Computed values

BEEF-vdW run on Ti3TaCo4 (space group R-3m) finished: computed E_gap = 0.00 eV
r2SCAN-L run on Yb3K2RbS6 (space group C2/m, #12) (remark: 4f levels left out) finished: computed E_gap = 2.71 eV
GGA-PBEsol run on Ti3Pd5 (space group P4/mmm), -2.4% uniaxial strain along [100] finished: mean density of states in a window of roughly ±0.2 eV centred on EF = 0.710 states/eV per atom, strain energy = 1.239 meV per atom, uniaxial stress (+ tensile, − compressive) = -0.610 GPa
HSE run on SnCdK2I6 (space group R3, #146), +2% biaxial strain in the (0001) plane finished: V/N = 43.8 Å³ per atom
evGW0@r2SCAN run on Ag4C4N4Te3S (space group Pm, #6), +3% biaxial strain in the (001) plane (remark: doubtful) finished: extinction coefficient κ (λ = 589 nm) = 0.000
rev-vdW-DF2 run on AuHf3N (space group Pm-3m, #221), -1% biaxial strain in the (110) plane finished: computed E_gap = 0.00 eV
r²SCAN run on SnHf2SiO8 (space group Cmm2, #35) finished: computed direct band gap = 3.660 eV
r²SCAN run on Pt5Ir (space group C2/m, #12), at 16 GPa finished: bulk modulus K = 371 GPa
GW (G0W0 from PBEsol) run on SnGeO4 (space group Cm, #8) finished: computed direct band gap = 3.276 eV
WC run on NbSe (space group P63/mmc) finished: mean density of states in a window of roughly ±0.2 eV centred on EF = 0.774 states/eV per atom, mean magnitude of the group velocity on the Fermi surface = 4.746 10⁵ m/s
PET-MAD-S 1.6 (machine-learned potential) run on AuPd2V (space group R-3m, #166) finished: second-order elastic constant C44 = 39.27 GPa, Voigt-Reuss-Hill Poisson ratio ν_VRH = 0.379, longitudinal sound velocity vl (polycrystalline) = 4.072 km/s, S-wave velocity of the polycrystalline material = 1.799 km/s, ΘD (elastic) = 242.9 K
GLLB-SC run on BaAsP2 (space group P-1) finished: computed E_gap = 1.34 eV
SevenNet-0 (machine-learned potential) run on Pd5Au2Cu (space group I4/mmm), +2.25% uniaxial strain along [100], other dimensions held finished: strain energy = 4.782 meV per atom, uniaxial stress (+ tensile, − compressive) = 4.083 GPa
r²SCAN run on TiCu2BaS4 (space group I222, #23) finished: V/N = 23.1 Å³ per atom
PET-OMat-S (machine-learned potential) run on TiCo2Ge (space group P42/mmc) finished: bulk modulus K = 155 GPa
r²SCAN run on Al3InN2As2 (space group Cm, #8), at 3 GPa finished: V/N = 16.5 Å³ per atom
GGA-PBEsol run on ZrCaN2O8 (space group P-3, #147) finished: bulk modulus K = 59 GPa
GGA-PBEsol run on AlWTi2 (space group P4/mmm, #123) finished: second-order elastic constant C13 = 106.8 GPa, second-order elastic constant C33 = 215.1 GPa, second-order elastic constant C44 = 86.54 GPa, Voigt-Reuss-Hill Poisson ratio ν_VRH = 0.281, longitudinal sound velocity vl (polycrystalline) = 5.659 km/s, S-wave velocity of the polycrystalline material = 3.125 km/s
PBEsol+SOC run on CsCl-type neptunium monotelluride finished: computed E_gap = 0.00 eV
r2SCAN+rVV10 run on C7H16F3NO3S (space group P-1, #2) (remark: doubtful: the cell isn't fully relaxed) finished: V/N = 9.2 Å³ per atom; vs expt.: volume = 10.01 Å³/atom (173 K, diffraction)
HSE run on C12H4I4Se2S4 (space group P-1), at 4 GPa finished: computed E_gap = 0.21 eV
HSE06+D3 run on C3H5NS2 (space group P-1), at 1.5 GPa finished: lattice parameter a = 5.263 Å, cell length b = 6.252 Å, c = 7.444 Å, mass per unit volume = 1.747 g/cc, mean nearest-neighbor separation = 1.208 Å, shortest bond length from S to its first coordination sphere = 1.664 Å; vs expt.: C3H5NS2 (P-1): a = 5.484, b = 6.5, c = 7.676 Å (single crystal, 150 K, single-crystal diffraction, on the paper's own axes)
r2SCAN+rVV10 run on Ag4Fe2Sn2Se7S (space group Pm), at 4 GPa finished: net magnetization = 0.00 μ_B/atom
r²SCAN run on AgMoSr2O6 (space group C2/m, #12) finished: V/N = 13.5 Å³ per atom